Calculated properties

compound & space group & measured & method & formation enthalpy [eV/atom] \\
\hline
SrNiPF & P4/nmm & - & DFT-r2SCAN & -2.1 \\
Y$_{3}$Ni$_{4}$B$_{4}$C$_{3}$ & I4/mmm & - & r2SCAN+rVV10 & -0.6 \\
Pt$_{3}$CuGa$_{8}$ & Pm$\bar{3}$m & - & DFT-r2SCAN & -0.5 \\
SrBe$_{2}$As$_{2}$ & P$\bar{3}$m1 & - & DFT-r2SCAN & -0.7 \\
TlVO$_{3}$ & Pbcm & - & DFT-r2SCAN & -2.1 \\
cubic GaSb & - & formation enthalpy = -41.9 kJ/mol & r2SCAN+rVV10 & -0.2 \\
Ti$_{4}$O$_{5}$ & I4/m & - & DFT-r2SCAN & -2.9 \\
LuGeF$_{7}$ & P6$_{3}$/m & - & DFT-r2SCAN & -3.4 \\
Hf$_{2}$N$_{2}$Se & P6$_{3}$/mmc & - & DFT-HSE06 & -1.8 \\
RbMgHF$_{2}$ & Pmma & - & r2SCAN+rVV10 & -2.5 \\
ScZrN2 & P4/mmm & - & DFT-r2SCAN & -2.1 \\
Tl$_{6}$ZnS$_{4}$ & P6$_{3}$mc & - & r2SCAN+rVV10 & -0.4 \\